First-principles data

When Ni3Pd3AgBi [Amm2] is calculated with GGA-PBEsol, the bulk modulus is 167 GPa. We ran r²SCAN on Ga2AgSc8 [C2/m, #12] and found that its bulk modulus is 67 GPa. When Pt2CoHf [P4/mmm, #123] is calculated with GGA-PBEsol, the bulk modulus is 244 GPa. We ran r²SCAN on thortveitite-type scandium disilicate and found that its bulk modulus is 172 GPa. When SnInCu [F-43m, #216] is calculated with PET-OMAD-S (machine-learned potential), the bulk modulus is 65 GPa. We ran GGA-PBEsol on SrTe [P63/mmc] and found that its bulk modulus is 35 GPa. In experiments on SrTe (Fm-3m), the bulk modulus is 40 GPa (powder, high-pressure X-ray diffraction). When V3Te [Pm-3n, #223] is calculated with WC, the bulk modulus is 188 GPa. When SnInPd3 [C2/m, #12] is calculated with GGA-PBEsol, the bulk modulus is 141 GPa. We ran SevenNet-l3i5 (machine-learned potential) on La4GeSb [P21/m, #11] (remark: doubtful: it relaxed to a cell whose proportions differ from the given one's by over 8%) and found that its bulk modulus is 43 GPa. When YScTa2Ir4P4 [Pm] is calculated with PET-OMAD-S (machine-learned potential), the bulk modulus is 162 GPa. When In3GaSe2S2 [Cm] is calculated with PET-MAD-S 1.6+D3(BJ) (machine-learned potential), the bulk modulus is 27 GPa. We ran SevenNet-l3i5 (machine-learned potential) on Sn2Ag8Mg [C2/m, #12] and found that its bulk modulus is 80 GPa. When Mo4Pd7Pt [C2] is calculated with EAM (force field), the bulk modulus is 144 GPa. We ran r²SCAN on Li6P2Te7Se [Pm, #6] and found that its bulk modulus is 22 GPa. When NiLa2 [C2/m, #12] is calculated with PET-OMat-S (machine-learned potential), the bulk modulus is 29 GPa. When Zr3Co3ZnHg2 [Amm2] is calculated with MACE-MPA-0 (machine-learned potential), the bulk modulus is 128 GPa. When GaAlY4Ca2O2 [I4/mmm, #139] is calculated with GGA-PBEsol, the bulk modulus is 80 GPa. We ran rVV10 on Mg4Se2I3Br [Cm, #8] and found that its bulk modulus is 27 GPa. We ran GGA-PBEsol on Sn2ZnHf6 [P-62m, #189] and found that its bulk modulus is 124 GPa. We ran GGA-PBEsol on Ni2FeMn [R3m, #160] (remark: doubtful) and found that its bulk modulus is 210 GPa. We ran Stillinger-Weber (force field) on Hg6Cd3ZnS2Te8 [Cm, #8] and found that its bulk modulus is 47 GPa. When CdZnLi2As2 [P-4m2, #115] is calculated with GGA-PBEsol, the bulk modulus is 56 GPa. When Ir3PdYb2 [R-3m, #166] is calculated with SevenNet-l3i5 (machine-learned potential), the bulk modulus is 165 GPa. We ran MACE-MPA-0 (machine-learned potential) on Ta2AlLuO8 [P2, #3] and found that its bulk modulus is 182 GPa.